Crystal, Symmetry, Functional, Remark, Result, experimental value
SiTe, Cmc2_1, Boltzmann equation in r²SCAN+D4, -, "share of the lattice thermal conductivity that is tunnelling between modes at 300 K by the Boltzmann equation in r2SCAN 0.24 %; mean lattice thermal conductivity at 300 K by the Boltzmann equation in r2SCAN 9.71 W/(m K); mean width of the phonons, as a share of their frequency, in r2SCAN with dispersion forces at 300 K 0.8 %; lattice thermal conductivity in r2SCAN with dispersion forces at 300 K in the worst direction 1.34 W/(m K); ratio of the best direction's lattice thermal conductivity to the worst's at 300 K by the Boltzmann equation in r2SCAN 10.59", -
SnGeO4, Cmmm, Boltzmann equation in r²SCAN, -, "share of the lattice thermal conductivity that is tunnelling between modes at 300 K by the Boltzmann equation in r2SCAN 1.00 %; ratio of the best direction's lattice thermal conductivity to the worst's at 300 K by the Boltzmann equation in r2SCAN 1.49; lattice thermal conductivity in its worst direction at 300 K by the Boltzmann equation in r2SCAN 25.78 W/(m K); mean width of the phonons, as a share of their frequency, at 300 K by the Boltzmann equation in r2SCAN 1.10 %; mean lattice thermal conductivity at 300 K by the Boltzmann equation in r2SCAN 33.24 W/(m K)", -
Y2O2Se, P-3m1, Boltzmann equation in r²SCAN, -, "share of the lattice thermal conductivity that is tunnelling between modes at 300 K by the Boltzmann equation in r2SCAN 0.81 %; ratio of the lattice thermal conductivity in r2SCAN at 300 K in the best direction to that in the worst 1.16; lattice thermal conductivity in r2SCAN at 300 K in the worst direction 13.6 W/(m K); mean width of the phonons, as a share of their frequency, in r2SCAN at 300 K 1.1 %; mean lattice thermal conductivity at 300 K by the Boltzmann equation in r2SCAN 15.03 W/(m K)", -
Sc2MoO6, P4_2/mnm, Boltzmann equation in r²SCAN, -, "share of the lattice thermal conductivity that is tunnelling between modes at 300 K by the Boltzmann equation in r2SCAN 11.44 %; ratio of the best direction's lattice thermal conductivity to the worst's at 300 K by the Boltzmann equation in r2SCAN 1.04; lattice thermal conductivity in r2SCAN at 300 K in the worst direction 7.00 W/(m K); mean width of the phonons, as a share of their frequency, at 300 K by the Boltzmann equation in r2SCAN 3.85 %; mean lattice thermal conductivity at 300 K by the Boltzmann equation in r2SCAN 7.13 W/(m K)", -
YScO2(O2), C2/m, Boltzmann equation in r²SCAN, -, "share of the lattice thermal conductivity that is tunnelling between modes at 300 K by the Boltzmann equation in r2SCAN 2.79 %; ratio of the best direction's lattice thermal conductivity to the worst's at 300 K by the Boltzmann equation in r2SCAN 1.42; lattice thermal conductivity in its worst direction at 300 K by the Boltzmann equation in r2SCAN 10.29 W/(m K); mean width of the phonons, as a share of their frequency, at 300 K by the Boltzmann equation in r2SCAN 1.34 %; mean lattice thermal conductivity in r2SCAN at 300 K 12.84 W/(m K)", -
Cs2AgNbSe4, Fddd, Boltzmann equation in r²SCAN, -, "share of the lattice thermal conductivity that is tunnelling between modes at 300 K by the Boltzmann equation in r2SCAN 25.20 %; ratio of the best direction's lattice thermal conductivity to the worst's at 300 K by the Boltzmann equation in r2SCAN 2.42; lattice thermal conductivity in r2SCAN at 300 K in the worst direction 0.228 W/(m K); mean width of the phonons, as a share of their frequency, at 300 K by the Boltzmann equation in r2SCAN 5.90 %; mean lattice thermal conductivity at 300 K by the Boltzmann equation in r2SCAN 0.34 W/(m K)", -
ordered Ga0.25Al0.75N, Pm, Boltzmann equation in r²SCAN, -, "share of the lattice thermal conductivity that is tunnelling between modes at 300 K by the Boltzmann equation in r2SCAN 0.06 %; ratio of the best direction's lattice thermal conductivity to the worst's at 300 K by the Boltzmann equation in r2SCAN 1.42; lattice thermal conductivity in its worst direction at 300 K by the Boltzmann equation in r2SCAN 123.00 W/(m K); mean width of the phonons, as a share of their frequency, in r2SCAN at 300 K 0.2 %; mean lattice thermal conductivity at 300 K by the Boltzmann equation in r2SCAN 142.87 W/(m K)", -
Sb2S3, P2_1/c, Boltzmann equation in r²SCAN+rVV10, relaxed again to a volume 9% larger than its try's, "share of the lattice thermal conductivity that is tunnelling between modes at 300 K by the Boltzmann equation in r2SCAN 6.44 %; ratio of the best direction's lattice thermal conductivity to the worst's at 300 K by the Boltzmann equation in r2SCAN 4.14; lattice thermal conductivity in r2SCAN with dispersion forces at 300 K in the worst direction 0.75 W/(m K); mean width of the phonons, as a share of their frequency, in r2SCAN with dispersion forces at 300 K 1.8 %; mean lattice thermal conductivity at 300 K by the Boltzmann equation in r2SCAN 1.92 W/(m K)", Sb2S3 (Pnma): thermal conductivity 1.3 W/(m K) (300 K)
Cd2SeS, P3m1, Boltzmann equation in r²SCAN, -, "share of the lattice thermal conductivity that is tunnelling between modes at 300 K by the Boltzmann equation in r2SCAN 0.71 %; ratio of the best direction's lattice thermal conductivity to the worst's at 300 K by the Boltzmann equation in r2SCAN 1.01; lattice thermal conductivity in its worst direction at 300 K by the Boltzmann equation in r2SCAN 8.04 W/(m K); mean width of the phonons, as a share of their frequency, at 300 K by the Boltzmann equation in r2SCAN 2.01 %; mean lattice thermal conductivity at 300 K by the Boltzmann equation in r2SCAN 8.11 W/(m K)", -
witherite (BaCO3), -, Boltzmann equation in r²SCAN, -, "share of the lattice thermal conductivity that is tunnelling between modes at 300 K by the Boltzmann equation in r2SCAN 7.57 %; ratio of the lattice thermal conductivity in r2SCAN at 300 K in the best direction to that in the worst 1.11; lattice thermal conductivity in r2SCAN at 300 K in the worst direction 2.38 W/(m K); mean width of the phonons, as a share of their frequency, in r2SCAN at 300 K 3.9 %; mean lattice thermal conductivity at 300 K by the Boltzmann equation in r2SCAN 2.54 W/(m K)", "thermal conductivity 2.3 W/(m K) (polycrystal, 99% dense, 308 K, steady state)"
AgZn2InTe4, I-42m, Boltzmann equation in r²SCAN, -, "share of the lattice thermal conductivity that is tunnelling between modes at 300 K by the Boltzmann equation in r2SCAN 2.26 %; ratio of the best direction's lattice thermal conductivity to the worst's at 300 K by the Boltzmann equation in r2SCAN 1.07; lattice thermal conductivity in its worst direction at 300 K by the Boltzmann equation in r2SCAN 3.63 W/(m K); mean width of the phonons, as a share of their frequency, at 300 K by the Boltzmann equation in r2SCAN 1.68 %; mean lattice thermal conductivity in r2SCAN at 300 K 3.79 W/(m K)", -
AgInSnSe4, I-4, Boltzmann equation in r²SCAN+rVV10, -, "share of the lattice thermal conductivity that is tunnelling between modes at 300 K by the Boltzmann equation in r2SCAN 2.73 %; ratio of the best direction's lattice thermal conductivity to the worst's at 300 K by the Boltzmann equation in r2SCAN 1.02; lattice thermal conductivity in its worst direction at 300 K by the Boltzmann equation in r2SCAN 2.00 W/(m K); mean width of the phonons, as a share of their frequency, at 300 K by the Boltzmann equation in r2SCAN 1.85 %; mean lattice thermal conductivity at 300 K by the Boltzmann equation in r2SCAN 2.01 W/(m K); mean lattice thermal conductivity in r2SCAN with dispersion forces at 300 K in grains of 20 nm 0.693 W/(m K)", "AgInSnSe4 (alloy, I-42d): thermal conductivity 0.47 W/(m K) (295 K)"
grattarolaite (Fe3O3(PO4)), R3m, Boltzmann equation in r²SCAN, -, "share of the lattice thermal conductivity that is tunnelling between modes at 300 K by the Boltzmann equation in r2SCAN 9.00 %; mean width of the phonons, as a share of their frequency, at 300 K by the Boltzmann equation in r2SCAN 2.60 %", -
wurtzite GaP, -, Boltzmann equation in r²SCAN+rVV10, -, "share of the lattice thermal conductivity that is tunnelling between modes at 300 K by the Boltzmann equation in r2SCAN 0.05 %; ratio of the best direction's lattice thermal conductivity to the worst's at 300 K by the Boltzmann equation in r2SCAN 1.06; lattice thermal conductivity in its worst direction at 300 K by the Boltzmann equation in r2SCAN 107.93 W/(m K); mean width of the phonons, as a share of their frequency, at 300 K by the Boltzmann equation in r2SCAN 0.51 %; mean lattice thermal conductivity at 300 K by the Boltzmann equation in r2SCAN 112.05 W/(m K)", GaP (F-43m): thermal conductivity 110 W/(m K) (300 K)
La3NS3, Pnma, Boltzmann equation in r²SCAN, -, "share of the lattice thermal conductivity that is tunnelling between modes at 300 K by the Boltzmann equation in r2SCAN 8.48 %; ratio of the best direction's lattice thermal conductivity to the worst's at 300 K by the Boltzmann equation in r2SCAN 2.77; lattice thermal conductivity in its worst direction at 300 K by the Boltzmann equation in r2SCAN 1.30 W/(m K); mean width of the phonons, as a share of their frequency, at 300 K by the Boltzmann equation in r2SCAN 1.93 %; mean lattice thermal conductivity in r2SCAN at 300 K 2.1 W/(m K)", -
orthorhombic perovskite ScAlO3, -, Boltzmann equation in r²SCAN, -, "share of the lattice thermal conductivity that is tunnelling between modes at 300 K by the Boltzmann equation in r2SCAN 5.52 %; ratio of the best direction's lattice thermal conductivity to the worst's at 300 K by the Boltzmann equation in r2SCAN 1.16; lattice thermal conductivity in its worst direction at 300 K by the Boltzmann equation in r2SCAN 10.87 W/(m K); mean width of the phonons, as a share of their frequency, at 300 K by the Boltzmann equation in r2SCAN 1.21 %; mean lattice thermal conductivity in r2SCAN at 300 K 11.7 W/(m K)", -